Formula; Symmetry; Theory; Calculated band gap [eV]; measured
Os2Si3; P-4c2; HSE06 hybrid DFT; 1.27; Os2Si3 (Pbcn): band gap = 2.3 eV (direct, approximate)
CsBi2F7; P-3m1; r2SCAN+rVV10; 5.39; -
AlLiTe2; P-4m2; HSEsol; 2.38; -
TlY2F7; Cmmm; r2SCAN0; 7.58; -
Bi2AuMg2Cs; I4/mmm; HSE06 hybrid DFT; 0.54; -
BiRhAs; P21/c; HSE06 hybrid DFT; 0.00; -
K2C2O5; Pmc21; HSE06 hybrid DFT; 6.76; -
BaH2; Fm-3m; HSE06 hybrid DFT; 2.27; -
Ca2MgSi2O7; P21/c; DD-r2SCANH; 8.53; Ca2MgSi2O7 (P-421m): optical gap = 7.0 eV (roughly, between 10 K and room temperature, from the excitation spectra of Eu²⁺)
PtNa2H6; Fm-3m; HSE06 hybrid DFT; 4.66; -
MnCl; R-3m; PBE0; 2.80; -
AgGaI4; P-42c; r2SCAN+rVV10; 1.84; -